| crystal | space group | case | method | remark | result | expt. |
|---|---|---|---|---|---|---|
| VSi | P2<sub>1</sub>3, no. 198 | - | r²SCAN+rVV10 | - | electronic density of states near the Fermi level (within about 0.2 eV) 0.444 states/eV per atom | - |
| Ca<sub>2</sub>PbO<sub>3</sub> | P-3m1, no. 164 | - | DFT-PBEsol | - | θ<sub>D</sub> from the mean sound velocity 427.1 K | - |
| Br | Cmce | - | HSE06+D3 | - | computed smallest valence-to-conduction band gap at the same k-point 2.946 eV | - |
| Cs<sub>2</sub>Na<sub>2</sub>HfS<sub>4</sub> | C222, no. 21 | - | MN15-L | - | hole effective mass (harmonic mean over directions) 1.942 mₑ | - |
| ordered MnSe<sub>0.2</sub>Te<sub>0.8</sub> | I-4m2, no. 119 | - | DFT (LDA) | not the ground state | magnetic moment per atom 2.5 μB per atom | - |
| Cs<sub>4</sub>TaV<sub>3</sub>N<sub>8</sub> | P-4m2, no. 115 | in the Cs<sub>4</sub>TaNb<sub>3</sub>N<sub>8</sub> lattice | DFT-r2SCAN | - | computed smallest valence-to-conduction band gap at the same k-point 0.798 eV | - |
| PdO<sub>2</sub>F | C222<sub>1</sub>, no. 20 | biaxial ε<sub>∥</sub> = +3%, (010) plane | DFT-HSE06 | - | computed bandgap 0.0 eV | - |
| BaPbAl<sub>4</sub>Se<sub>4</sub>Te<sub>4</sub> | C222, no. 21 | in the BaCaAl<sub>4</sub>Se<sub>4</sub>Te<sub>4</sub> lattice | HSE12 | - | computed smallest valence-to-conduction band gap at the same k-point 3.037 eV; median energy of optical transitions 5.703 eV | - |
| Cs<sub>2</sub>LiRhF<sub>6</sub> | Fm-3m, no. 225 | in the Rb<sub>2</sub>LiRhF<sub>6</sub> lattice | DFT-PBEsol | - | median energy of optical transitions 11.66 eV | - |
| CaPd<sub>4</sub>O<sub>8</sub> | R-3m, no. 166 | biaxial ε<sub>∥</sub> = +1.5%, (0001) plane | DFT-r2SCAN | - | lattice parameter a 6.282 Å; cell parameter along the c axis 16.32 Å; ρ 5.302 g/cc; mean distance to the closest neighbouring atom 2.075 Å; shortest center-to-vertex distance in the O coordination polyhedron 2.030 Å; longest O bond length in the first coordination shell 2.178 Å | - |
| Ag<sub>10</sub>AlCd | C2/m, no. 12 | biaxial ε<sub>∥</sub> = -1.5%, (010) plane | TM | - | computed bandgap 0.0 eV | - |
| Pt<sub>3</sub>S<sub>3</sub>Se<sub>2</sub>Te | P3m1, no. 156 | - | rev-vdW-DF2 | - | ρ 8.991 g/cc; mean distance to the closest neighbouring atom 2.542 Å; lattice parameter a 3.617 Å; cell parameter along the c axis 15.76 Å; mean radius of the first coordination shell around the platinum site 2.536 Å | - |
| ZnH<sub>12</sub>TeO<sub>9</sub> | R3, no. 146 | - | DFT (LDA) | doubtful: it includes the strain energy of another functional's geometry | ΔE<sub>f</sub> -1.3 eV per atom | - |
| Ta<sub>3</sub>Ni | Pm-3n, no. 223 | - | DFT-PBEsol | - | K<sub>0</sub> 218 GPa | - |
| C10H6B2F4N4 | C2/m | at 4 GPa | r²SCAN+rVV10 | - | atomic volume 9 Å3/atom | C10H6B2F4N4 (C2/m) at ambient pressure: volume = 11.02 Å³/atom (295 K, diffraction) |
| SO2 | Aea2 | - | HSE06+D3 | - | atomic volume 19 Å3/atom | volume = 18.45 Å³/atom (143 K, diffraction) |
| MnPt<sub>3</sub>Ni<sub>4</sub> | P4/mmm, no. 123 | biaxial ε<sub>∥</sub> = +1%, (001) plane | DFT (LDA) | not the ground state; doubtful | magnetocrystalline anisotropy energy (positive for an easy axis) 0.171 meV/atom; K<sub>MCA</sub> (> 0 for an easy axis) 2.257 MJ/m³; orbital moment m<sub>orb</sub> of the most strongly magnetic element 0.009 μ_B; energy relative to the unstrained structure 5.561 meV/atom; mean in-plane normal stress in the tension-positive convention 1.102 GPa | - |
| C<sub>4</sub>H<sub>6</sub>N<sub>4</sub>O<sub>3</sub>Se<sub>2</sub> | P-1, no. 2 | biaxial ε<sub>∥</sub> = -0.8%, (100) plane | r²SCAN+D3(BJ)-ATM | doubtful | hole effective mass (harmonic mean over directions) 6.079 mₑ | - |
| Ta<sub>3</sub>MoW<sub>2</sub>C<sub>3</sub> | P3m1, no. 156 | - | MACE-MPA-0 (machine-learned potential) | - | arithmetic mean of the Voigt and Reuss shear moduli 121.4 GPa; isotropic Young's modulus in the Voigt–Reuss–Hill (VRH) scheme 321.7 GPa; C11 492.8 GPa; C12 197.2 GPa; C13 214.7 GPa; C33 520.0 GPa | - |
| Na2ZrSeO6 | R-3 | -1% biaxial strain in the (0001) plane | DFT-PBEsol | - | computed bandgap 1.8 eV | - |
| Ni<sub>5</sub>GaP | P4/mmm, no. 123 | biaxial ε<sub>∥</sub> = +2%, (100) plane | HSE03 | - | atomic volume 11 Å3/atom | - |
| Ta<sub>5</sub>Al | Cmmm, no. 65 | ε_[010] = +1.5%, uniaxial | r²SCAN-L | - | electronic density of states near the Fermi level (within about 0.2 eV) 0.991 states/eV per atom | - |
| Rh4Sb4SeS3 | R3 | -1.5% biaxial strain in the (0001) plane | DFT-HSE06 | - | computed bandgap 1.4 eV | - |
| ordered MoS<sub>0.5</sub>Se<sub>1.25</sub>Te<sub>0.25</sub> | P3m1, no. 156 | - | rev-vdW-DF2 | - | ΔE<sub>f</sub> -0.7 eV per atom | - |
| Zr<sub>2</sub>PtSiGe | I4/m, no. 87 | - | r²SCAN+SOC | - | electronic density of states near the Fermi level (within about 0.4 eV) 0.427 states/eV per atom | - |
| ordered Ir<sub>2</sub>Mg<sub>0.5</sub>Zn<sub>0.5</sub>Al | I4/mmm, no. 139 | - | DFT-PBEsol | - | atomic volume 14 Å3/atom | - |
| Ba2H3Br | P-3m1 | - | DFT-HSE06 | - | electron effective mass m* 0.52 mₑ | - |
| Ca<sub>2</sub>Pd<sub>2</sub>Zn | Immm, no. 71 | +5.4% shear deformation between [010] and [100] | AM05 | - | electronic density of states near the Fermi level (within about 0.2 eV) 0.412 states/eV per atom | - |
| Ti2Pd5Cu | I4/mmm | - | DFT-PBEsol | - | atomic volume 14 Å3/atom | - |
| chromous sulfide (CrS) | P6<sub>3</sub>/mmc, no. 194 | - | DFT (LDA) | not the ground state; doubtful: it relaxed to a cell whose proportions differ from the given one's by over 8% | atomic volume 12 Å3/atom | volume = 14.81 Å³/atom (diffraction) |
| MoMnIrGe | F-43m, no. 216 | ε_[001] = +1%, uniaxial | PBEsol+DMFT | - | computed bandgap 0.0 eV | - |
| K2NbRuO6 | Fm-3m | - | DFT-r2SCAN | - | K<sub>0</sub> 193 GPa | - |